Simulation summary

La3AsO [Pm-3m]
functional: r2SCAN+rVV10
mass per unit volume: 7.10 g/cc
decomposition energy ΔE$_d$ (compound minus competing phases): 253 meV per atom
E$_{coh}$: 5.44 eV atom⁻¹
density of states at the Fermi energy: 0.95 per eV per atom

Be1 Mg1 Te2 [I-42d]
functional: HSE06
theoretical direct band gap: 2.87 eV
theoretical E$_g$^SOC: 2.58 eV

Cs2CaBr4 [I4/mmm]
functional: r2SCAN+rVV10
shear modulus G: 7 GPa
E: 19 GPa

fergusonite YNbO$_4$
functional: r2SCAN+rVV10
magnetic moment: 0.00 Bohr magnetons per atom

Ba2ZrTiO6 [Fm-3m]
functional: r2SCAN
magnetic moment: 0.00 Bohr magnetons per atom

Li2 Ni1 O3 [C2/m]
functional: r2SCAN+U
elongation of the Wulff polyhedron: 1.04
equilibrium morphology flatness: 1.159
Wulff area ratio A$_{hkl}$/A$_{total}$ for the dominant form: 50 %
surface energy weighted by Wulff facet area fractions: 1.26 J m⁻²
E$_f$ of a 5 nm nanoparticle: -1.518 eV atom⁻¹

CuAu-ordered CuInTe$_2$ [P-4m2]
functional: HSE06
theoretical direct band gap: 0.85 eV
theoretical E$_g$^SOC: 0.61 eV
mass per unit volume: 5.89 g/cc
decomposition energy ΔE$_d$ (compound minus competing phases): -63 meV per atom
experiment: CuInTe2 (I-42d): band gap 0.95 eV; CuInTe2 (chalcopyrite, I-42d): band gap 0.95 eV (298 K), density 6.1 g/cm³

Lu1 Ni1 Si2 [Cmcm]
functional: r2SCAN
mean atomic volume: 15.4 Å³ per atom

Al2 Cu2 Se3 Te1 [C2]
functional: HSE06
theoretical VBM–CBM gap: 2.12 eV

Cu1 F1 S1 Sr1 [P4/nmm]
functional: r2SCAN
formation enthalpy: -2.31 eV atom⁻¹

MgNbO4 [P-1]
functional: r2SCAN+rVV10
mean atomic volume: 12.3 Å³ per atom

Cu2 O1 Ti4 [Fd-3m], (1 1 0) slab, slab: large
functional: r2SCAN
DFT-r2SCAN adsorption energy of atomic fluorine: -2.97 eV

Cs2LiRuI6 [P-3m1]
functional: HSE06
theoretical VBM–CBM gap: 1.77 eV

AcTaO4 [Cmc21], neutral O vacancy
functional: r2SCAN
vacancy-induced Δμ$_{tot}$: 0.00 μ_B

Sb1 Si1 V6 [Pm-3], (2 0 1) slab
functional: r2SCAN
work function φ: 4.06 eV

Se1 Ta2 [P4/nmm]
functional: r2SCAN+rVV10
interlayer sliding barrier: 7.87 meV/Å^2
interlayer slip barrier (harder-to-shear interface if there are two): 7.87 meV/Å^2